DFT results

Compound, Space group, System, Method, Remark, Result, lab value
orthorhombic beryllium silicon nitride, -, biaxially strained by +1.5% in the (001) plane, hybrid DFT (HSE06), -, theoretical bandgap 6.55 eV, -
Ba6 O8 Zr1, No. 225, -, hybrid DFT (HSE06), -, theoretical bandgap 4.03 eV, -
Ga4AlInN6, Cmmm, +0.8% uniaxial strain along [001], PET-OMat-S (machine-learned potential), -, lowest Γ-point phonon frequency excluding acoustic modes (imaginary reported as negative) -84.32 cm-1, -
ordered In₀.₇₅Ga₀.₂₅Te₀.₂₅Se₀.₇₅, No. 160, -1.6% [112̄0] uniaxial strain, HSE06+D3, -, theoretical minimum vertical band gap 0.877 eV; energy relative to the unstrained structure 1.556 meV/atom; uniaxial stress σ (positive in tension) -0.996 GPa, -
antimony dioxide (SbO₂), No. 141, -, DFT (r2SCAN), -, density of states within about 0.2 eV of the Fermi energy 0.226 states/eV per atom, -
Hf1 Zn1, No. 129, -, DFT-PBEsol, -, B_0 113 GPa, -
Mg3 Pb4 S7, No. 166, at 6 gigapascals, DFT (r2SCAN), -, change in cell volume -7.604 %, -
Ga1 Hf1 Ni1, No. 189, biaxially strained by +3% in the (0001) plane, PET-OMat-S (machine-learned potential), -, cell volume per atom 15.7 Å3/atom, -
ordered Ga₀.₈Al₀.₂Sb, No. 8, biaxially strained by -0.8% in the (112̄0) plane, DFT (r2SCAN), -, cell volume per atom 28.7 Å3/atom, -
Co2 Ge1 Mg1, No. 123, -, DFT-PBEsol, -, B_0 162 GPa, -
As1 Cd1 Co2 P1, No. 107, -, MACE-MPA-0 (machine-learned potential), -, C44 15.51 GPa; polycrystalline Poisson's ratio ν (Hill average) 0.403; polycrystalline longitudinal elastic wave velocity v_l 4.442 km/s; polycrystalline transverse sound velocity 1.788 km/s; Debye temperature derived from elastic moduli 245.6 K, -
Co2 Ir1 Pd1, No. 11, -, optB88-vdW, -, density of states within about 0.2 eV of the Fermi energy 1.288 states/eV per atom; spin polarization P close to the Fermi level -19.32 %; maximum atom-resolved spin moment 1.749 μB, -
RbVBr3, P63/mmc, "+1.5% uniaxial strain along [1-100], other dimensions held", DFT (r2SCAN), -, magnetic moment per atom 0.60 μB per atom, -
Fe2 La2 O3 S2, No. 139, -2.4% [110] uniaxial strain, PBEsol+DMFT, -, largest paramagnetic-state d-shell local moment at long times 3.781 μB; largest instantaneous d-shell magnetic moment 3.813 μB, -
Nb5 Pd1 Ta1 Ti1, No. 71, -, DFT (r2SCAN), -, density of states within about 0.2 eV of the Fermi energy 1.261 states/eV per atom, -
potassium trichloronickelate(II) (KNiCl₃), No. 221, -, SCAN+rVV10, not the ground state; doubtful, density of states within about 0.2 eV of the Fermi energy 0.319 states/eV per atom, -
B2 FeRh, Pm-3m, -, vdW-DF-cx, -, density of states within about 0.2 eV of the Fermi energy 1.086 states/eV per atom; average Fermi velocity 2.989 10⁵ m/s; spin polarization P close to the Fermi level -80.80 %; Voigt–Reuss–Hill shear modulus 78.37 GPa; Hill-averaged Young's modulus 208.5 GPa; C11 267.6 GPa, Young's modulus 170 GPa (measured Young's modulus)
Ni3 Ta1, No. 221, cell parameters taken from TaRh₃, DFT (r2SCAN), -, density of states within about 0.2 eV of the Fermi energy 1.491 states/eV per atom; average Fermi velocity 1.211 10⁵ m/s; spin polarization P close to the Fermi level 62.31 %; C11 82.76 GPa; C12 99.36 GPa; C44 -3.08 GPa, -
FeCu2Al4, R-3m, -, OFR2, -, density of states within about 0.2 eV of the Fermi energy 0.348 states/eV per atom, -
Cs1 P1 Zn1, No. 187, -1.6% [11̄00] uniaxial strain, mTASK, -, theoretical bandgap 1.86 eV, -
Ga1 K1 Pb1 S4, No. 82, cell parameters taken from KGaSnS₄, vdW-DF-cx, -, directional harmonic mean hole mass ⟨1/m_h*⟩⁻¹ 1.446 m_e, -
ordered Cd₀.₂Hg₀.₈Se₀.₂Te₀.₈, No. 44, biaxially strained by -3% in the (001) plane, MACE-MPA-0 (machine-learned potential), -, energy relative to the unstrained structure 7.616 meV/atom; ⟨σ_∥⟩ (tension positive) -1.147 GPa, -
AgCuO2, P21/c, +5.4% shear strain between [100] and [010], LAK, -, theoretical bandgap 0.00 eV, -
Be3 Hg2 Se3 Te2, No. 8, +1% [010] uniaxial strain, hybrid DFT (HSE06), -, theoretical minimum vertical band gap 1.445 eV; energy relative to the unstrained structure 0.528 meV/atom; uniaxial stress σ (positive in tension) 0.718 GPa, -